First-principles data

With PBE, we obtain for LiTiC2O6 (space group R32) a D(E) averaged from about 0.2 eV below to about 0.2 eV above E_F of 0.340 states/eV per atom, a spin polarisation near the Fermi level of 100 % and a largest single-site spin moment (m_max) of 0.840 μB.

Calculations on monoclinic Li2MnO3 (at 12 GPa) with LDA yield an atomic volume of 7.2 Å³ per atom. Experiment gives Li2MnO3 (C2/m) at ambient pressure a volume of 8.24 Å³/atom (diffraction).

Calculations on ZrTi2 (space group P6/mmm) (+1.5% biaxial strain in the (0001) plane, other dimensions held) with r²SCAN yield a D(E) averaged from about 0.2 eV below to about 0.2 eV above E_F of 0.942 states/eV per atom, an average v_F of 2.335 10⁵ m/s, an energy relative to the unstrained structure of 6.334 meV per atom and an average in-plane stress (tensile positive) of 3.711 GPa.

Calculations on Pb3Ti2O7 (space group I4/mmm) with r²SCAN yield an average electron effective mass of 0.72 m_0.